r2SCAN meta-GGA run on Ba3Sn2 (P43212, No. 96) finished: net magnetic moment μ = 0.00 μB/atom
r2SCAN meta-GGA run on thortveitite-type Ca2As2O7 (C2/m, No. 12) finished: net magnetic moment μ = 0.00 μB/atom
r2SCAN meta-GGA run on FeIr (Pm-3m, No. 221) finished: net magnetic moment μ = 0.00 μB/atom
r2SCAN meta-GGA run on Hg2Cd3SeS4 (Imm2) finished: net magnetic moment μ = 0.00 μB/atom
r2SCAN meta-GGA run on Ba2Sn2Bi (Immm) finished: net magnetic moment μ = 0.00 μB/atom
r2SCAN meta-GGA run on Ti3Mn2In (P3m1, No. 156) finished: net magnetic moment μ = 0.16 μB/atom
r2SCAN meta-GGA run on ZnGeN2 (I-42d, No. 122) finished: net magnetic moment μ = 0.00 μB/atom
r2SCAN meta-GGA run on Tb4Rh7Sb6 (Im-3m, No. 229) (remark: 4f moments left out) finished: net magnetic moment μ = 0.00 μB/atom
r2SCAN meta-GGA run on KSb2Se4 (P-1) finished: net magnetic moment μ = 0.00 μB/atom
r2SCAN meta-GGA run on ZrNb2C2 (C2/c, No. 15) finished: net magnetic moment μ = 0.00 μB/atom
r2SCAN meta-GGA run on Y2Cl3 (C2/m, No. 12) finished: net magnetic moment μ = 0.00 μB/atom
r2SCAN meta-GGA run on CoMnN2 (R3m) finished: net magnetic moment μ = 0.00 μB/atom
r2SCAN meta-GGA run on Pr3Ge2Si2 (Immm, No. 71) (remark: 4f moments left out) finished: net magnetic moment μ = 0.00 μB/atom
r²SCAN+D4 run on C18S2F10 (P-1) finished: net magnetic moment μ = 0.00 μB/atom
r2SCAN meta-GGA run on Li2FeSiO4 (Pmn21) finished: net magnetic moment μ = 0.00 μB/atom
r2SCAN meta-GGA run on tetragonal Mg2TiO4 finished: net magnetic moment μ = 0.00 μB/atom
r2SCAN meta-GGA run on VMoF6 (C2/m) (remark: the magnetic order is undecided) finished: net magnetic moment μ = 0.00 μB/atom
HSE06 hybrid DFT run on Er2O2Se (P-3m1, No. 164) (remark: 4f moments left out) finished: net magnetic moment μ = 0.00 μB/atom
r2SCAN meta-GGA run on SrCaYRuO6 (Pc, No. 7) finished: net magnetic moment μ = 0.00 μB/atom
r2SCAN meta-GGA run on Sr2GaNbO6 (I4/m, No. 87) finished: net magnetic moment μ = 0.00 μB/atom
r2SCAN meta-GGA run on monoclinic FeGe finished: net magnetic moment μ = 1.14 μB/atom; vs experiment: FeGe (cubic B20, P213): saturation moment per atom 0.5 μB
r2SCAN meta-GGA run on Gd3Co2Ge4 (C2/m, No. 12) finished: net magnetic moment μ = 0.00 μB/atom
r2SCAN meta-GGA run on β-MoSi2 (P6222) finished: net magnetic moment μ = 0.00 μB/atom
r²SCAN+rVV10 run on SnSbSe (C2/m, No. 12) finished: net magnetic moment μ = 0.00 μB/atom